Calculated properties

| Formula | Space group | System | Method | Remark | Result | experiment |
|---|---|---|---|---|---|---|
| ordered Hf0.5Ti0.5WO4 | Pmmm | - | GGA-PBE | - | DOS within ~0.4 eV of EF 0.605 states/eV per atom | - |
| D019 Ni3Sn(0001) | - | d_slab = 4.2 Å | DFT-LDA | - | calculated E_gap 0.0 eV | bulk Ni3Sn (P63/mmc): band gap 0 eV (a metal, no gap) |
| ordered Sn0.25Si0.75 | R-3m | Sn-site Al (Al_Sn), on 1 of 8 sublattice sites | GGA-PBEsol | - | DOS within ~0.4 eV of EF 0.098 states/eV per atom | - |
| SrCd | Pm-3m | - | r²SCAN | - | DOS within ~0.2 eV of EF 0.686 states/eV per atom; mean Fermi velocity ⟨vF⟩ 6.313 10⁵ m/s | - |
| IrPtSi2(010) | P21/m | d_slab = 8.9 Å | r²SCAN | - | work function φ 4.9 eV | - |
| ordered Hf0.25Zr0.5Ti0.25O2 | I-4 | - | GGA-PBEsol | - | direction-averaged optical dielectric constant 5.691; directionally averaged long-wavelength refractive index 2.386; ne − no -0.139 | - |
| HgZnSeTe | R3m | neutral Hg-on-Se antisite, 28-atom cell, from the pure elements | LAK | doubtful: it includes the strain energy of another functional's geometry | defect formation enthalpy ΔHf 3.1 eV | - |
| ZrVS4 | P-6m2 | S-site P (P_S) (next to 3 Zr), 1-in-16 doping, with +1% equibiaxial strain parallel to (0001) | DFT-LDA | - | DOS within ~0.4 eV of EF 0.553 states/eV per atom; spin polarization near the Fermi level -12.58 %; cell spin magnetic moment 2.205 μB; largest atomic spin magnetic moment 0.572 μB | - |